Formula; Space group; System; Functional; Remark; Result; experimental value
delta′-Ti2N; I41/amd; -; LDA; -; electronic DOS in a window of about ±0.2 eV centered on the Fermi energy 0.425 states/eV per atom; -
Ga4BNP4; Cm; -; MACE-MPA-0 (machine-learned potential); -; E_f -0.26 eV per atom; -
Si2GeSn; Fmm2; (010) surface, 14.5 Å film, hydrogen-capped; r2SCAN+rVV10; -; EA 3.85 eV; -
SnMg4SiO8; P3m1, No. 156; neutral vacancy on the magnesium sublattice (site 2 of 2), 42-atom supercell, referenced to the pure elements; MACE-MPA-0 (machine-learned potential); -; formation energy 7.56 eV; -
wurtzite CdTe; P63mc; (10-10) surface, 7.9 Å film; PBE0@PBE; -; calculated band gap 2.77 eV; CdTe (P63mc): band gap = 1.47 eV (film, UV-Vis absorption)
SnSiTe3; P-1; -; r2SCAN; -; "a-axis lattice constant 4.126 Å; unit-cell edge length b 8.000 Å; c 10.97 Å"; -
BiLa2Te; I41/amd, No. 141; -; r2SCAN+SOC; -; E_f -1.58 eV per atom; -
ZnAg4Ca5; P4/mmm, No. 123; -; HSEsol; -; calculated band gap 0.00 eV; -
MnSbTe; P3m1, No. 156; ultrathin sheet, layer number N = 1; LDA; doubtful; work function Φ 4.91 eV; -
Ga6P2AsSb3; P1; neutral Ga vacancy (site 6 of 6), 24-atom cell, from the pure elements; PBEsol; doubtful; formation energy 2.00 eV; -
pentatantalum trisilicide; Fmmm, No. 69; substitutional aluminum on the silicon site (10-fold site), site fraction 1/12; PBEsol; -; ΔE_sub 0.83 eV; -
Sc6Te2Se; C2/m, No. 12; neutral vacancy on the scandium sublattice (next to 2 Se), 27-atom simulation cell; r2SCAN; -; electronic DOS in a window of about ±0.4 eV centered on the Fermi energy 0.789 states/eV per atom; -
TiHf4N4; I4/m, No. 87; -; PBEsol; -; "single-crystal elastic constant C33 469.9 GPa; single-crystal elastic constant C44 116.3 GPa; Poisson's ratio (Voigt–Reuss–Hill average) 0.263; v_L (polycrystal) 5.820 km s⁻¹; polycrystalline transverse sound velocity 3.301 km s⁻¹; Debye temperature from elastic wave velocities 475.1 K"; -
LaFeSi2; Cmcm; -; PBEsol+DMFT; -; calculated band gap 0.00 eV; -
V2FePt3; Cmmm; -; r2SCAN+rVV10; "not the ground state; doubtful: it includes the strain energy of another functional's geometry"; E_f -0.47 eV per atom; -
Pd9Nb2Sb; P4/mmm, No. 123; neutral antimony antisite on the palladium site (site 1 of 4), 24-atom supercell, referenced to the pure elements; PBEsol; -; formation energy 1.88 eV; -
AlPt6Mg; P4/mmm, No. 123; neutral vacancy on the platinum sublattice (next to 4 Mg and 8 Pt), 32-atom simulation cell; mBEEF; -; electronic DOS in a window of about ±0.4 eV centered on the Fermi energy 0.665 states/eV per atom; -
PtCuCaGe2 (100); I-4m2, No. 119; film 8.4 angstroms in thickness; r2SCAN; -; "average nearest-neighbor distance 2.544 Å; vertical distance between the film's topmost and bottommost nuclei 7.079 Å; shortest interatomic distance 2.405 Å"; -
LaScPd6; P4/mmm; neutral Sc-on-La antisite, 32-atom cell, from the pure elements; optB86b-vdW; doubtful: it includes the strain energy of another functional's geometry; formation energy -0.04 eV; -
Ta6Ru5Rh; C2/m; (110) surface, 8.1 Å film; vdW-DF2; -; work function Φ 4.04 eV; -
TaWVC3 (11-20); P3m1, No. 156; film 4.6 angstroms in thickness; rev-vdW-DF2; doubtful: it includes the strain energy of another functional's geometry; γ_surf 3.36 J/m²; -
In4Sc4Y5 (101); I4/m, No. 87; film 4.4 angstroms in thickness; LDA; -; electronic DOS in a window of about ±0.2 eV centered on the Fermi energy 1.114 states/eV per atom; -
Pb3ZnLa5; P63/mcm, No. 193; -; r2SCAN+SOC; -; electronic DOS in a window of about ±0.4 eV centered on the Fermi energy 1.050 states/eV per atom; -
AgSrP (11-20); P63/mmc, No. 194; film 4.4 angstroms in thickness; LDA; -; EA 2.77 eV; -
IrNi7GeSi7; Pm; -; HSE06; -; E_f -0.54 eV per atom; -
CsHPtF6; C2, No. 5; neutral fluorine self-interstitial, 36-atom simulation cell; HSE06; -; "calculated max. energy gap near E_F 3.285 eV; calculated HOMO-LUMO energy gap ΔE_HL 0.101 eV; net μ_spin per cell 1 μ_B; largest single-site spin moment (m_max) 0.392 μ_B"; -
Ga2Al4P5Se; Cm; far pair; r2SCAN+rVV10; -; pair binding energy (negative = bound) 0.132 eV; -
germanous oxide; Pca21, No. 29; ultrathin sheet, thickness of 2 layers; TM; -; ionization energy 5.37 eV; -
A15 InNb3; -; substitutional gold on the indium site, dopant: Au, 25%; HSE06; -; electronic DOS in a window of about ±0.4 eV centered on the Fermi energy 0.987 states/eV per atom; -
LaYO3; C2/m; -; HSE06; -; Debye temperature from elastic wave velocities 371.0 K; -
ilmenite magnesium titanium trioxide (10-11); -; film 4.2 angstroms in thickness; HSE06; -; γ_surf 1.15 J/m²; -
half-Heusler LiZnAs; F-43m; neutral As vacancy, 48-atom cell; HSE06; doubtful; "calculated max. energy gap near E_F 1.349 eV; net μ_spin per cell 0.999 μ_B"; undoped LiZnAs (F-43m): band gap = 1.51 eV (300 K, optical absorption edge)